DFT results

When CaCr$_{2}$Nb$_{2}$O$_{9}$ (Aea2, orthorhombic) is calculated with r²SCAN, the net magnetization is 0.43 μB/atom. We ran PET-OMAD-S (machine-learned potential) on Si$_{8}$C$_{7}$Ge (Pm, monoclinic) and found that its compression modulus is 184 GPa. We ran MACE-MPA-0 (machine-learned potential) on ZnGeO$_{3}$ (C2/m, monoclinic) and found that its compression modulus is 136 GPa. When Fe2ZrSi2 (I4/mmm) is calculated with WC+SOC, the mean density of states in a window of roughly ±0.2 eV centred on E$_{F}$ is 0.746 states/eV per atom. When VNiP (F-43m, cubic) is calculated with r²SCAN, the volume per atom is 13.3 Å³/atom. We ran PET-MAD-S 1.6+D3(BJ) (machine-learned potential) on Y$_{2}$Sc$_{3}$N$_{5}$ (C2/m, monoclinic) (+2% biaxial strain in the (100) plane) and found that its volume per atom is 13.0 Å³/atom. We ran r²SCAN on Be$_{3}$P$_{2}$ (Ia-3, cubic) and found that its theoretical lowest direct bandgap is 1.221 eV. When Co$_{2}$Pd (P-3m1, trigonal) (+1.5% biaxial strain in the (0001) plane) is calculated with LDA, the volume per atom is 11.9 Å³/atom. We ran MACE-MPA-0 (machine-learned potential) on Sr$_{2}$NbPbO$_{6}$ (P4/mmm, tetragonal) and found that its ΔH$_{f}$ is -2.37 eV atom⁻¹. We ran MACE-MPA-0 (machine-learned potential) on VMo$_{2}$Si$_{6}$ (Fmmm, orthorhombic) (-1.5% biaxial strain in the (100) plane) and found that its total energy per atom referenced to zero strain is 10.41 meV atom⁻¹ and its direction-averaged in-plane stress σ$_{ip}$ (positive for tension) is -8.520 GPa. We ran r²SCAN on FeCoNi$_{2}$ (Pmm2, orthorhombic) (-3% biaxial strain in the (001) plane) and found that its theoretical band gap is 0.00 eV. We ran r²SCAN on Mg$_{2}$AuAg (Fm-3m, cubic) and found that its volume per atom is 17.6 Å³/atom. When ordered Ga$_{0.5}$Al$_{0.5}$Sb (R3m, rhombohedral) is calculated with PBEsol, the volume per atom is 29.8 Å³/atom. When chalcopyrite CuGaSe$_{2}$ (+1.6% biaxial strain in the (001) plane) is calculated with PBEsol, the ε$_{zz}$ (z normal to the (001) plane) is -1.947 %. When AgLaNb$_{2}$O$_{7}$ (I-4m2, tetragonal) (at 2.5 GPa) is calculated with PBEsol, the relative volume variation is -2.273 %. We ran PBEsol on stannite Cu$_{2}$CdSiTe$_{4}$ (I-42m, tetragonal) (+1.6% uniaxial strain along [110]) and found that its volume per atom is 27.6 Å³/atom. We ran PBE on CuInB2C2 (P-3m1) and found that its mean density of states in a window of roughly ±0.2 eV centred on E$_{F}$ is 0.184 states/eV per atom. We ran PBEsol on ordered Sc$_{0.8}$Ga$_{0.2}$N (Immm, orthorhombic) and found that its transverse sound velocity v$_{t}$ of the polycrystalline aggregate is 5.419 km s⁻¹ and its θ$_{D}$ from elastic constants is 807.0 K. We ran PW91 on Mn$_{2}$PI (P-6m2, hexagonal) (remark: not the ground state) and found that its net magnetization is 2.05 μB/atom. When ordered Si$_{0.5}$Ge$_{0.5}$ (P6$_{3}$/mmc, hexagonal) is calculated with optB88-vdW, the compression modulus is 62 GPa. When YSc$_{2}$In$_{2}$N$_{5}$ (Imm2, orthorhombic) (-1% biaxial strain in the (001) plane) is calculated with optB88-vdW, the average electron effective mass is 0.28 m_0. When Pb$_{2}$FeNbO$_{6}$ (P4/mmm, tetragonal) (-1% uniaxial strain along [001]) is calculated with SevenNet-0 (machine-learned potential) (remark: not the ground state), the volume per atom is 13.3 Å³/atom. When InGa4P5 (Imm2) (+3% uniaxial strain along [100]) is calculated with SevenNet-0 (machine-learned potential), the total energy per atom referenced to zero strain is 4.742 meV atom⁻¹ and the applied uniaxial stress (σ > 0 for tension) is 2.357 GPa. We ran PBE on V$_{5}$Pd$_{9}$P$_{7}$ (Amm2, orthorhombic) and found that its maximum local spin moment is 1.420 μ_B. We ran PBE on t-ZrO$_{2}$ and found that its volume per atom is 11.5 Å³/atom. When ZrO2 (P42/nmc) is measured, the volume is 11.16 Å³/atom (diffraction). When BiMnCrO$_{6}$ (P4$_{2}$nm, tetragonal) is calculated with r²SCAN, the net magnetization is 0.00 μB/atom. When PbSi3C2Ge2 (P3m1) is calculated with PET-MAD-S 1.6 (machine-learned potential), the ΔH$_{f}$ is 0.21 eV atom⁻¹. We ran rev-vdW-DF2 on WS$_{3}$ (Pm-3m, cubic) (-1.2% biaxial strain in the (111) plane) (remark: doubtful) and found that its total energy per atom referenced to zero strain is 2.705 meV atom⁻¹. When ThCo$_{2}$Ge$_{2}$ (P4/nmm, tetragonal) (spins alternating (110) planes) is calculated with PBEsol, the volume per atom is 16.0 Å³/atom. We ran PBE on ordered Hf$_{0.375}$Ti$_{0.625}$N (P4/mmm, tetragonal) and found that its crystallographic density D$_{x}$ is 8.765 g/cm^3, its mean NN distance is 2.157 Å, its lattice constant a is 4.384 Å and its c is 8.742 Å. When 2H-LiNbS$_{2}$ is calculated with PBEsol, the theoretical band gap is 0.65 eV. We ran SevenNet-0 (machine-learned potential) on AgLiO (P4/mmm, tetragonal) and found that its lowest optical phonon frequency at Γ (imaginary shown as negative) is 141.4 1/cm.